First-principles data

trigonal Mg3As2 by DFT-LDA → volume 20.6 Å³ per atom [experiment: Mg3As2 (Pn-3m): volume 22.70 Å³/atom (diffraction)]
rock-salt YAs [Fm-3m, cubic] by GGA-PBEsol → volume 23.7 Å³ per atom [experiment: volume 24.21 Å³/atom (diffraction)]
hexagonal Ag1 Al1 [P63/mmc, hexagonal] by EAM (force field) (remark: doubtful: it relaxed to a cell whose proportions differ from the given one's by over 8%) → volume 16.8 Å³ per atom [experiment: Ag1 Al1 (R-3m): volume 17.18 Å³/atom (diffraction)]
trigonal Nb1 Si1 Ti1 [P3m1, trigonal] by GGA-PBEsol → volume 16.8 Å³ per atom
tetragonal Pt2 Si2 Zr1 [I4/mmm, tetragonal] by GGA-PBEsol → volume 15.8 Å³ per atom
Cu3Au-type HfRh3 by PET-OMat-S (machine-learned potential) → volume 15.3 Å³ per atom [experiment: volume 14.96 Å³/atom (diffraction)]
rock-salt HfC [Fm-3m] by DFT-LDA → volume 12.0 Å³ per atom
cubic CdSe [F-43m, cubic] by DFT-LDA → volume 26.9 Å³ per atom [experiment: CdSe (P63mc): volume 28.05 Å³/atom (diffraction)]